DFT results

[SevenNet-l3i5 (machine-learned potential)] Sr3TiSn2O9 (P-3m1): volume = 13.3 Å^3/atom
[PET-MAD-S 1.6 (machine-learned potential)] NiCu2In4 (R-3m, no. 166): volume = 19.2 Å^3/atom
[DFT-r2SCAN] Au2Ga2SeS3 (Cm, no. 8): volume = 24.6 Å^3/atom
[Stillinger-Weber (force field)] CdZn3Se4 (Pmm2): volume = 23.9 Å^3/atom
[DFT (LDA)] Ca2Cu2SiGe (P-6m2): volume = 18.8 Å^3/atom
[PET-OMAD-S (machine-learned potential)] BaCaAuAs (F-43m, no. 216): volume = 26.8 Å^3/atom
[DFT-HSE06] Rb2GeClBr3 (Immm): volume = 35.8 Å^3/atom
[SevenNet-0 (machine-learned potential)] NaCuHgSnSe4 (I-4, no. 82), (110)-plane biaxial strain: +1.2%: volume = 28.9 Å^3/atom
[PET-OMat-S (machine-learned potential)] MgTaRh2 (I4/mmm, no. 139): volume = 15.5 Å^3/atom
[PET-OMat-S (machine-learned potential)] ordered Mg0.5Zn0.5S (R3m, no. 160), (0001)-plane biaxial strain: -3%: volume = 20.8 Å^3/atom
[DFT-r2SCAN] Hf2TaSn (Cmcm, no. 63): volume = 20.4 Å^3/atom
[PET-OMat-S+D3(BJ) (machine-learned potential)] ordered Cd0.6Zn0.4Te (Imm2, no. 44): volume = 31.9 Å^3/atom
[DFT-HSE06] rock-salt InP: volume = 20.6 Å^3/atom [expt.: InP (F-43m): volume = 25.41 Å³/atom (diffraction)]
[PET-OMat-S (machine-learned potential)] AlGa2Ge (P4/mmm): volume = 18.5 Å^3/atom
[PET-OMat-S (machine-learned potential)] TaNbSi3C5 (P3m1, no. 156): volume = 12.1 Å^3/atom
[DFT-r2SCAN] MgPb2SnSe4 (C2/m, no. 12), P = 3 GPa: volume = 25.5 Å^3/atom